Computed values

## rhombohedral LaAlO3 (R-3c), -1.6% uniaxial strain along [0001]
PBEsol results
volume per atom: 11 Å3/atom
experiment: unstrained LaAlO3 (R-3c): volume 10.85 Å³/atom (diffraction)

## Sc4ZrRh (P4/mmm)
PET-OMat-S (machine-learned potential) results
isotropic shear modulus μ (Hill approximation): 28.54 GPa
VRH Young's modulus: 75.46 GPa
elastic constant C11: 123.4 GPa
elastic constant C12: 41.74 GPa
elastic constant C13: 59.38 GPa
elastic constant C33: 77.31 GPa

## Nb3SnS7Se (P3m1)
r2SCAN results
remark: doubtful: it includes the strain energy of another functional's geometry
ΔH_f: -0.9 eV per atom

## Cs₄TlBr₅ (I4), (001) biaxial strain, ε_∥ = +1%, ε_⊥ = 0
PBEsol results
lowest zone-center optical phonon frequency (negative if imaginary): 29.94 cm^-1
mean high-frequency relative permittivity: 2.941
static refractive index n(0) averaged over directions: 1.715
optical birefringence (extraordinary minus ordinary): 0.000

## Mg₃Zn₃S₂Te₄ (P3m1)
mBJ results
computed minimum vertical band gap: 1.828 eV

## InGa3P2Sb2 (Pm), -3% uniaxial strain along [100]
r2SCAN results
lattice parameter along the a axis: 6.603 angstrom
b-axis lattice constant: 4.151 angstrom
cell parameter along the c axis: 7.333 angstrom
density: 5.201 g cm⁻³
⟨d_NN⟩: 2.456 angstrom
minimum first-shell coordination distance d_min of P: 2.384 angstrom

## HfZr3Ni2 (P4mm)
LDA results
volume per atom: 17 Å3/atom

## AgGaSiSe₄ (I4̄)
PBEsol results
remark: doubtful
directionally averaged hole effective mass (harmonic mean): 1.337 m0

## Ba2C (P4/nmm)
vdW-DF2 results
mean density of states in a window of roughly ±0.2 eV centred on E_F: 1.544 states/eV per atom

## Hf₂VAu (P4/mmm), same cell size and shape as Ti₂VAu
PBEsol results
basal-plane resistivity scaling figure of merit (ρ_0λ): 7.467 10⁻¹⁶ Ω m²
ρλ along the c-axis: 8.960 10⁻¹⁶ Ω m²

## NaCuC₂ (P4/mmm)
r2SCAN results
remark: doubtful
mean high-frequency relative permittivity: 4.547
static refractive index n(0) averaged over directions: 2.132

## GaAlSTeSe (P1)
PBEsol results
ΔH_f: -0.6 eV per atom

## Sr₂GaNbO₆ (I4/m)
PBEsol results
ΔH_f: -2.8 eV per atom

## KTlCu₄Nb₂S₈ (Pm), +1% equibiaxial strain in (100)
r2SCAN results
remark: without LO-TO splitting
highest-frequency Γ mode without LO–TO splitting: 443 cm^-1

## FePt₅ (Cmmm)
PBEsol results
bulk modulus K: 268 GPa

## RbMgSbI₆ (P312)
PET-OMAD-S (machine-learned potential) results
lowest zone-center optical phonon frequency (negative if imaginary): 21.84 cm^-1

## Au₃Cu₂Ag (C2/m)
PBEsol results
remark: doubtful: the cell and its end members may not have kept one structure
excess enthalpy over a mechanical mixture of P4/mmm AuCu and P4/mmm AuAg: 31.34 meV per atom

## Cd₃S₂Se (Immm), at 1 GPa
CHGNet 0.3.0 (machine-learned potential) results
lowest zone-center optical phonon frequency (negative if imaginary): -54.91 cm^-1

## Fr₂AgAuS₂ (C2/m)
PBEsol results
remark: doubtful: two programs disagree under PBEsol
volume per atom: 34 Å3/atom

## Li4AgCl5 (R3m), -1% uniaxial strain along [1-100]
PET-MAD-S 1.6 (machine-learned potential) results
volume per atom: 22 Å3/atom

## HfSn₂ (Cmcm)
AM05 results
volume per atom: 22 Å3/atom

## RbCdYF₆ (P312)
LDA results
volume per atom: 19 Å3/atom

## ordered In₀.₅Ga₀.₅Sb (P4̄m2), strained +3.6% in shear between [110] and [001]
r2SCAN results
remark: without LO-TO splitting
highest-frequency Γ mode without LO–TO splitting: 212 cm^-1

## HfPdGe2 (P4/mmm)
HSE06 results
ΔH_f: -0.5 eV per atom

## TiZrC (P3m1)
PET-OMAD-S (machine-learned potential) results
lowest zone-center optical phonon frequency (negative if imaginary): 219.2 cm^-1

## PbMg₄S₃Se₂ (C2/m)
HSE06 results
remark: doubtful
m_e*: 0.45 m0

## ZrMo₃CN₃ (Amm2)
LDA results
computed VBM–CBM gap: 0.0 eV

## Mn2FeCoNi8 (Fmmm)
MACE-MPA-0 (machine-learned potential) results
remark: not the ground state
volume per atom: 11 Å3/atom

## Sn₂SiS₂Se₄ (P3m1)
HSE06+D3(BJ) results
m_e*: 0.48 m0

## MgSnTe₂ (R3̄m), at 2 GPa
SevenNet-0 (machine-learned potential) results
volume per atom: 28 Å3/atom

## AlP (P42/mnm), +1.5% biaxial strain in the (100) plane
GFN1-xTB (tight binding) results
strain energy per atom: 3.107 meV per atom
average in-plane stress (tensile positive): 1.510 GPa

## In₂GaTeSe₂ (P3m1), uniaxially strained by -0.8% along [112̄0]
r2SCAN+D3(BJ) results
remark: without LO-TO splitting
highest-frequency Γ mode without LO–TO splitting: 260 cm^-1